formula, symmetry, case, theory, remark, result, experimental value
ordered TaAs0.5P0.5, "Imm2, No. 44", -0.75% (001) biaxial strain, DFT-PBE, -, V/N 16.6 Å³/atom, -
Na2LiFeF6, "P-3m1, No. 164", -, DFT-r2SCAN, doubtful, hole effective mass m_h* harmonically averaged over directions 5.411 m_e, -
Ni4Co4CN, P4/mmm, -, DFT-r2SCAN, doubtful: it includes the strain energy of another functional's geometry, enthalpy of formation 0.16 eV atom⁻¹, -
β-iron monoboride, "Pnma, No. 62", "+1.6% (001) biaxial strain, out-of-plane dimension fixed", BLYP, -, density of states within about 0.2 eV of the Fermi energy 0.834 states/eV per atom; spin polarisation near the Fermi level -73.43 %; highest spin moment of any atom 1.216 μ_B, "unstrained FeB (Pnma): ordered moment 1.1 μB (for Fe, 4 K, magnetisation)"
β-NaFeO2-type magnesium silicon nitride, -, -, DFT-r2SCAN, -, calculated band gap 4.76 eV, band gap 5.6 eV (X-ray emission and absorption)
Sb2AlP2As, I-4m2, -, DFT-r2SCAN, doubtful: it includes the strain energy of another functional's geometry, enthalpy of formation 0.06 eV atom⁻¹, -
HfSi5N8, "I-4, No. 82", -, DFT-PBE, -, calculated band gap 3.34 eV, -
MoSSe, "P-6m2, No. 187", -0.5% uniaxial strain parallel to [0001], GW (G₀W₀@PBE), -, calculated band gap 1.05 eV, "MoSSe (P3m1): optical gap 1.68 eV (film, 1 layer, photoluminescence)"
TiS2, P-3m1, +3% biaxial strain in the (0001) plane, r²SCAN+rVV10, -, elastic strain energy 17.99 meV/atom; average in-plane stress (tensile positive) 4.921 GPa, -
HfPtSe4, P-3m1, "-2.25% biaxial strain in the (0001) plane, other dimensions held", rev-vdW-DF2, -, density of states within about 0.2 eV of the Fermi energy 0.130 states/eV per atom; elastic strain energy 12.92 meV/atom; average in-plane stress (tensile positive) -4.034 GPa, -
Ba3ReH7, "P63/mmc, No. 194", -, DFT-PBEsol, -, calculated lowest direct bandgap 0.586 eV, -
H2ZrTeO6, "R-3, No. 148", -, mBJ, doubtful, hole effective mass m_h* harmonically averaged over directions 1.427 m_e, -
Mo2RuCu, P4mm, on the lattice of Ti2RuCu, DFT-PBEsol, -, "density of states within about 0.2 eV of the Fermi energy 1.048 states/eV per atom; Fermi velocity averaged over the Fermi surface 2.504 10⁵ m/s; free-carrier plasma energy averaged over all directions 4.073 eV; in-plane Drude plasma frequency 4.027 eV; intraband plasma energy for polarisation parallel to the c axis 4.165 eV; bulk resistivity × MFP, directional mean 9.803 10⁻¹⁶ Ω m²", -
LiAlS2, Pmmm, -, PET-OMAD-S (machine-learned potential), -, lowest Γ-point phonon frequency excluding acoustic modes (imaginary reported as negative) -87.16 cm^-1, -
FeCoMnNi, Pmmm, -, PW91, doubtful: it includes the strain energy of another functional's geometry, enthalpy of formation 0.09 eV atom⁻¹, -
Co2Ni3Si10, R-3m, -0.8% biaxial strain in the (0001) plane, MACE-MPA-0 (machine-learned potential), -, elastic strain energy 1.640 meV/atom; average in-plane stress (tensile positive) -2.496 GPa, -